Calculated properties

[r2SCAN+rVV10] TlAuBr4 (C2/m, No. 12): theoretical direct gap Eg,dir = 0.994 eV
[HSE06+D3] Pt2SnS3Se3 (P3m1, No. 156), -2.4% biaxial strain parallel to (0001), zero out-of-plane strain: theoretical direct gap Eg,dir = 1.687 eV, direction-averaged hole mass mh (harmonic mean) = 0.793 m_e, energy relative to the unstrained structure = 17.93 meV atom⁻¹, mean in-plane stress (negative in compression) = -5.764 GPa
[DFT-LDA] CdLiLaAs2 (P3m1, No. 156), +1.5% biaxial strain parallel to (0001), zero out-of-plane strain (remark: doubtful: the result may owe much to the strain of another method's geometry): theoretical direct gap Eg,dir = 0.718 eV
[optB86b-vdW] Mo3Se4Te2 (P3m1): theoretical direct gap Eg,dir = 0.784 eV
[TASK] Ga4Se3S (P63mc): theoretical direct gap Eg,dir = 2.373 eV
[HSE12] alpha-N (Pa-3), at 1.5 GPa (remark: doubtful: the result may owe much to the strain of another method's geometry): theoretical direct gap Eg,dir = 9.918 eV [measured: N2 (Pa-3): optical gap = 8.5 eV (film, 6 K, VUV absorption)]
[HSE06 hybrid DFT] 2H-copper(I) aluminate (P6_3/mmc, No. 194): theoretical direct gap Eg,dir = 3.988 eV, 50th-percentile optical transition energy = 7.823 eV
[HSE06 hybrid DFT] α-lead monoxide (P4/nmm, No. 129): theoretical direct gap Eg,dir = 3.262 eV [measured: smallest direct gap = 2.84 eV (300 K, optical absorption)]